DFT results

Within mBEEF, cubic SrRhAs (001) [P213, #198] (6.5 Å thick) is found to have a density of electronic states g(E) within roughly 0.2 eV on either side of the Fermi level of 0.585 states/eV per atom.

S substituting for O in MgLa2YO [P4/mmm] (1 in 6) was studied in DFT (PBEsol), where its density of electronic states g(E) within roughly 0.4 eV on either side of the Fermi level equals 0.857 states/eV per atom.

Within DFT (r2SCAN), trigonal ScAgTe2 (11-20) [P-3m1, #164] (10.4 Å thick) is found to have a surface energy of 0.5 J m⁻².

monoclinic Cu4Al [C2/m, #12] was studied in DFT-LDA, where its density of electronic states g(E) within roughly 0.4 eV on either side of the Fermi level equals 0.312 states/eV per atom.

ZnO [Pnma] was studied in hybrid DFT (HSE06), where its V/N equals 12 Å^3/atom. Experiment gives ZnO (P63mc) a volume of 11.80 Å³/atom (diffraction).

Within DFT-LDA, tetragonal BaMgAsH [P4/nmm, #129] is found to have a V/N of 22 Å^3/atom.

Within hybrid DFT (HSE06), monoclinic Ag4Zn2Ga5 (110) [C2/m, #12] (8.7 Å thick) (remark: doubtful: it includes the strain energy of another functional's geometry) is found to have a surface energy of 0.6 J m⁻².

hexagonal CsMgBr3 (10-10) [P63/mmc, #194] (19.6 Å thick) was studied in DFT (PBEsol), where its ionization energy equals 5.8 eV.

Within r²SCAN+D3(BJ), a neutral missing I atom in β-Ag2HgI4 (periodic cell with 35 atoms) is found to have a total spin magnetic moment of the cell of 1 μ_B and a largest local magnetic moment (spin contribution) of 0.257 μ_B.

Within DFT (r2SCAN), monoclinic ordered Ga2Se1.5Te1.5 (010) [Cm, #8] (4.0 Å thick) is found to have a calculated direct band gap of 1.923 eV.

Within DFT (r2SCAN), a (11-20)-oriented film of Fe3CoNi (film thickness ~7 Å) (remark: not the ground state) is found to have a workfunction of 4.1 eV.

Within MACE-MPA-0 (machine-learned potential), orthorhombic Na2FeBr4 [Cmmm, #65] is found to have a formation enthalpy of -1.2 eV per atom.

Within MACE-MPA-0 (machine-learned potential), monoclinic Mg4La4N4S3O [Cm, #8] (remark: doubtful: the cell and its end members may not have kept one structure) is found to have a mixing energy relative to MgLaNO and MgLaNS in the Pmc21 structure of 65.60 meV/atom.

Within hybrid DFT (HSE06), the (001) surface of InTaO4 [C2/m] (6.6 Å film) is found to have a surface energy of 1.2 J m⁻².

Ag substituting for Zn in Zn2WO4 [C2/c] (1 in 8) was studied in optB86b-vdW, where its calculated widest gap in the density of states around EF equals 0.507 eV and its calculated energy separation between the highest filled and lowest empty states equals 0.000 eV.

A neutral missing Pd atom in orthorhombic RaPdO2 [Cmcm, #63] (32-atom supercell, referenced to the pure elements) was studied in DFT (r2SCAN), where its energy of formation equals 1.3 eV.